Simulation summary

r2SCAN meta-GGA run on Sc₄PSe₃ (space group Pm3̄m, No. 221), -2% biaxial strain in the (111) plane finished: a-axis lattice constant = 5.381 Å, density ρ = 4.776 g/cm3, mean nearest-neighbor separation = 2.691 Å, shortest Se nearest-neighbour distance = 2.691 Å, first-shell Se bond distance (max.) = 2.691 Å, strain perpendicular to the (111) plane = 1.882 %
r2SCAN meta-GGA run on SrRuO₃ (SRO) (space group I4/mcm, No. 140), +0.5% biaxial strain in the (110) plane finished: a-axis lattice constant = 5.520 Å, lattice parameter c = 8.016 Å, density ρ = 6.436 g/cm3, mean nearest-neighbor separation = 2.102 Å, shortest O nearest-neighbour distance = 1.976 Å, first-shell O bond distance (max.) = 2.004 Å [experiment: unstrained SrRuO3 (orthorhombic, Pnma): density 6.484 g/cm³]
GGA-PBEsol run on SiC (silicon carbide) (space group Imm2, No. 44), +2.25% biaxial strain in the (010) plane finished: a-axis lattice constant = 3.154 Å, b lattice parameter = 9.274 Å, lattice parameter c = 4.602 Å, density ρ = 2.967 g/cm3, mean nearest-neighbor separation = 1.766 Å, shortest Si nearest-neighbour distance = 1.933 Å [experiment: unstrained SiC (phase not stated): density 3.217 g/cm³ (298 K)]
r2SCAN meta-GGA run on rock-salt CaO (space group Fm-3m), +0.8% biaxial strain in the (111) plane finished: a-axis lattice constant = 4.813 Å, density ρ = 3.341 g/cm3, mean nearest-neighbor separation = 2.407 Å, shortest O nearest-neighbour distance = 2.407 Å, first-shell O bond distance (max.) = 2.407 Å, strain perpendicular to the (111) plane = -0.458 % [experiment: unstrained CaO (Fm-3m): density 3.35 g/cm³ (theoretical density); unstrained CaO (fcc, Fm-3m): a = 4.811 Å (298 K)]
r2SCAN meta-GGA run on Li2PbGeS3Se (space group Cm), +1% biaxial strain in the (010) plane finished: a-axis lattice constant = 8.091 Å, b lattice parameter = 9.181 Å, lattice parameter c = 6.199 Å, density ρ = 4.407 g/cm3, mean nearest-neighbor separation = 2.377 Å, shortest Li nearest-neighbour distance = 2.434 Å
r²SCAN+D3(BJ) run on 1T-vanadium diselenide, -1% uniaxial strain along [0001] finished: a-axis lattice constant = 3.406 Å, lattice parameter c = 6.019 Å, density ρ = 5.737 g/cm3, mean nearest-neighbor separation = 2.489 Å, shortest V nearest-neighbour distance = 2.489 Å, first-shell V bond distance (max.) = 2.489 Å [experiment: unstrained VSe2 (octahedral coordination, P-3m1): a = 3.359, c = 6.108 Å]
r2SCAN meta-GGA run on HfZr₃CN₃ (space group Pm3̄m, No. 221) finished: a-axis lattice constant = 4.599 Å, density ρ = 8.640 g/cm3, mean nearest-neighbor separation = 2.300 Å
GGA-PBEsol run on Bi2Se3 (space group P21/m) finished: a-axis lattice constant = 7.224 Å, b lattice parameter = 4.120 Å, lattice parameter c = 10.22 Å, density ρ = 7.153 g/cm3, mean nearest-neighbor separation = 2.851 Å, conventional unit cell angle β = 91.03 degrees [experiment: Bi2Se3 (R-3m): density 7.67 g/cm³]
r²SCAN+D3(BJ) run on ordered SnS₁.₅Se₀.₅ (space group P3̄m1, No. 164) finished: a-axis lattice constant = 7.398 Å, lattice parameter c = 6.043 Å, density ρ = 4.783 g/cm3, mean nearest-neighbor separation = 2.596 Å, Se–neighbour distance averaged over the 3 closest atoms = 2.678 Å
r2SCAN meta-GGA run on MgSiO₃ (magnesium metasilicate) (space group R32, No. 155), at 2 GPa finished: a-axis lattice constant = 4.822 Å, lattice parameter c = 12.74 Å, density ρ = 3.897 g/cm3, mean nearest-neighbor separation = 1.832 Å, shortest Mg nearest-neighbour distance = 1.929 Å, first-shell Mg bond distance (max.) = 2.153 Å [experiment: MgSiO3 (enstatite (orthorhombic), Pbca) at ambient pressure: density 3.18 g/cm³ (synthetic)]
r2SCAN meta-GGA run on LaInSi₂ (space group P3̄m1, No. 164), -1.5% biaxial strain in the (11-20) plane finished: a-axis lattice constant = 4.282 Å, lattice parameter c = 11.61 Å, density ρ = 5.509 g/cm3, mean nearest-neighbor separation = 2.697 Å, shortest Si nearest-neighbour distance = 2.453 Å, first-shell Si bond distance (max.) = 3.174 Å
r2SCAN meta-GGA run on HfZrCoNi (space group Amm2, No. 38) finished: a-axis lattice constant = 4.059 Å, b lattice parameter = 3.216 Å, lattice parameter c = 9.806 Å, density ρ = 10.05 g/cm3, mean nearest-neighbor separation = 2.635 Å, shortest Zr nearest-neighbour distance = 2.642 Å
r2SCAN meta-GGA run on Co₂AlGe₂ (space group P3̄m1, No. 164) finished: a-axis lattice constant = 4.023 Å, lattice parameter c = 4.721 Å, density ρ = 7.281 g/cm3, mean nearest-neighbor separation = 2.375 Å, shortest Ge nearest-neighbour distance = 2.360 Å, first-shell Ge bond distance (max.) = 2.833 Å
r2SCAN meta-GGA run on Pb2GeSn (space group P3m1), -1.6% biaxial strain in the (0001) plane finished: a-axis lattice constant = 4.541 Å, lattice parameter c = 15.43 Å, density ρ = 7.303 g/cm3, mean nearest-neighbor separation = 2.779 Å, shortest Sn nearest-neighbour distance = 2.800 Å, first-shell Sn bond distance (max.) = 2.868 Å
r2SCAN meta-GGA run on WMoIrCo (space group Pmmm, No. 47) finished: a-axis lattice constant = 3.797 Å, b lattice parameter = 3.805 Å, lattice parameter c = 3.836 Å, density ρ = 15.91 g/cm3, mean nearest-neighbor separation = 2.688 Å, shortest Co nearest-neighbour distance = 2.688 Å
r2SCAN meta-GGA run on Sr₂AlNbO₆ (strontium aluminum niobate) (space group Fm3̄m, No. 225), +4.5% uniaxial strain along [111] finished: a-axis lattice constant = 7.859 Å, density ρ = 5.362 g/cm3, mean nearest-neighbor separation = 2.099 Å, shortest Sr nearest-neighbour distance = 2.728 Å, first-shell Sr bond distance (max.) = 2.857 Å, mean transverse normal strain = -0.917 % [experiment: unstrained Sr2AlNbO6 (Fm-3m): a = 7.779 Å (295 K, X-ray powder diffraction)]